With evGW@r2SCAN, we obtain for cubic TiAgIn (F-43m) (remark: doubtful: the gap is so narrow that the bands may be crossed or inverted) a calculated energy band gap of 0.1 eV.
Calculations on monoclinic La3YSc2Se3S3 (Cm) with HSE yield an enthalpy of formation of -2.1 eV per atom.
With rVV10, we obtain for monoclinic SnSi2Ge3 (Cm) (+2% biaxial strain parallel to (001)) a volume per atom of 26 Å3/atom.
Calculations on 2H-NbS2 (P6_3/mmc) with r2SCAN+D3(BJ) yield a calculated energy band gap of 0.0 eV. Experiment gives NbS2 (P63/mmc) a band gap of 0 eV (a metal, no gap).
With r²SCAN, we obtain for hexagonal Ag5In (P-6m2) a bulk resistivity × MFP, c direction of 11.85 10⁻¹⁶ Ω m².
With GGA-PBEsol, we obtain for beta-GaN (+3% shear deformation between [110] and [001]) (remark: without LO-TO splitting) a highest Γ-point phonon frequency of 543 cm-1. Experiment gives unstrained GaN (F-43m) a highest zone-centre phonon of 552 cm⁻¹.
Calculations on monoclinic B5P2AsBi2 (C2) with GW (G0W0 from r2SCAN) yield a calculated minimum direct band gap of 2.100 eV.
Calculations on rhombohedral Cs3K2AgSb2 (R-3m) with OFR2 yield an electron effective mass of 0.21 m_0.